TaW₃Mo₄ in Pmmm, no. 47, Re atom occupying a Mo lattice site (next to 8 W), site fraction 1/16
functional: HSE
substitution energy E_sub: -0.27 eV

HgTl₂PbBr₄ in C2/m, no. 12
functional: evGW0@r2SCAN
theoretical Eg: 3.15 eV

Rb₂PdF₆ (111) surface in Fm-3m, no. 225, d_slab = 4.9 Å
functional: HSE
VBM depth below vacuum: 8.52 eV

Al₂O₃ in Cm, no. 8, neutral Al vacancy, in the oxygen-rich limit, using a cell of 30 atoms
functional: MACE-MPA-0 (machine-learned potential)
ΔEf: 4.57 eV

Ti₄FeNi in Cmmm, no. 65
functional: EAM (force field)
K0: 123 GPa

PtAuB₂ in F222, no. 22
functional: MVS
near-Fermi-level density of states (DOS, window half-width ≈ 0.4 eV): 0.269 states/eV per atom

NiAuSnSb in P3m1
functional: MACE-MPA-0 (machine-learned potential)
V/N: 20.7 Å³ per atom

ScTi4Ir5 in P4/mmm, (110) surface, 8.3 Å film
functional: r²SCAN
E_vac − EF: 4.35 eV

In₃Se₂S₂ in C2/m, no. 12
functional: PBEsol+D3(BJ)
remark: doubtful: it includes the strain energy of another functional's geometry
formation enthalpy: -0.57 eV/atom

Co7ReFe8 in I4/mmm, close pair
functional: MACE-MPA-0 (machine-learned potential)
E_int of the pair (< 0 for attraction): -0.146 eV

Cd₄Zn₃S₄Se₃ in R3m, no. 160, neutral Cd vacancy (site 1 of 4), 42-atom host supercell
functional: LDA
remark: doubtful: the moment doesn't fit the electron count, so bands are partly filled on this k-mesh
theoretical maximum bandgap in the neighbourhood of the Fermi energy: 0.720 eV
theoretical E_LUMO − E_HOMO: 0.000 eV

Tl₄C₂SeS₅ in C2, no. 5
functional: r²SCAN
V/N: 26.1 Å³ per atom

Zr4AlC2Sb in P-6m2
functional: GGA-PBEsol
remark: without LO-TO splitting
highest phonon wavenumber at q = 0 (without LO–TO splitting): 573 1/cm

NaBS₂ in R-3c, no. 167
functional: HSE
a-axis length: 15.17 Å
lattice parameter c: 7.575 Å
experimental value: a = 15.118, c = 7.512 Å (diffraction)

Ti2GeO6 in C2/c, (010) surface, 12.3 Å film
functional: HSE
remark: doubtful: it includes the strain energy of another functional's geometry
surface energy: 1.47 J/m²

TaW₂MoSe₈ in Cm, no. 8
functional: HISS
near-Fermi-level density of states (DOS, window half-width ≈ 0.4 eV): 0.171 states/eV per atom

MgZr₂In in P4/mmm, no. 123
functional: r²SCAN
a-axis length: 4.420 Å
lattice parameter c: 4.469 Å
crystallographic density Dx: 6.115 g/cc
mean nearest-neighbour (NN) spacing: 3.126 Å
mean nearest-neighbour (NN) distance of zirconium for a coordination number of 12: 3.137 Å

Hf2CoNi6 in C2/m, (001) surface, 17.8 Å film
functional: HISS
theoretical Eg: 0.00 eV

DyCuSb2 in P4/nmm
functional: r²SCAN
V/N: 23.1 Å³ per atom

Ca4La2As3O2 in I4/mmm, (101) surface, 13.3 Å film
functional: HSE
remark: doubtful: it includes the strain energy of another functional's geometry
surface energy: 0.76 J/m²

Sr2Ca6IrPd in Fm-3m
functional: HSE
near-Fermi-level density of states (DOS, window half-width ≈ 0.4 eV): 0.605 states/eV per atom

LiRuO₃ (100) surface in Pnma, no. 62, d_slab = 10.3 Å
functional: HSEsol
theoretical Eg: 0.00 eV

Nb₃VO₈ in Pm, no. 6
functional: GGA-PBEsol
remark: doubtful
V/N: 12.0 Å³ per atom

Sb₆SeTe₈ in C2/m, no. 12
functional: rVV10
V/N: 33.5 Å³ per atom